intermetallic CoNiAl₂ (P2/m, no. 10) (under biaxial strain of +1.5% in the (010) plane, other dimensions fixed) was studied in WC, where its density of states within about 0.2 eV of the Fermi level equals 0.710 states/eV per atom, its mean Fermi velocity equals 3.346 10⁵ m/s, its spin polarisation near the Fermi level equals -36.87 % and its largest spin moment on one atom equals 0.730 μB.
Within r²SCAN, GeSi₁₁ (Cm, no. 8) ((001) plane strained biaxially by +2.4%) is found to have a calculated band gap of 0.45 eV.
Within SCAN, YAlO3 (R32) (-3% uniaxial strain along [0001]) (remark: doubtful) is found to have a hole mass (harmonic mean over directions) of 1.740 m_e.
Within GGA-PBE, La3Si2N3O4 (Immm) is found to have a volume of 12.1 Å³ per atom.
Cd₃Ga₂Ge₃C₂ (P6̄m2, no. 187) (external pressure of 3 GPa) was studied in r²SCAN, where its density of states within about 0.2 eV of the Fermi level equals 0.415 states/eV per atom.
6R-CaGe₂ was studied in MACE-MPA-0 (machine-learned potential), where its formation energy equals -0.47 eV per atom.
Within PBE+D3, ordered In₀.₅Al₀.₅P (P3m1, no. 156) ((0001) plane strained biaxially by +1%) is found to have a volume of 23.5 Å³ per atom.
Within revPBE, Ru3Ga4 (C2/m) (+1% biaxial strain in the (100) plane) is found to have a density of states within about 0.2 eV of the Fermi level of 0.752 states/eV per atom.
β-Ag₂Te (P2₁/c, no. 14) ((001) plane strained biaxially by +0.75%) was studied in r²SCAN, where its volume equals 23.2 Å³ per atom. Measurements on unstrained Ag2Te (P21/c) find a volume of 22.61 Å³/atom (diffraction).
niobium tungsten molybdenum sulfide (NbWMo₂S₈) (Imm2, no. 44) ((010) plane strained biaxially by +1%) was studied in vdW-DF, where its volume equals 20.5 Å³ per atom.
Co3Ni5Si8 (Pm) was studied in SevenNet-l3i5 (machine-learned potential) (remark: without LO-TO splitting), where its highest zone-center phonon frequency equals 410 cm⁻¹.
A 2D slab of GeBiSbTe₄ was studied in HSE (remark: doubtful), where its ionization potential equals 4.87 eV.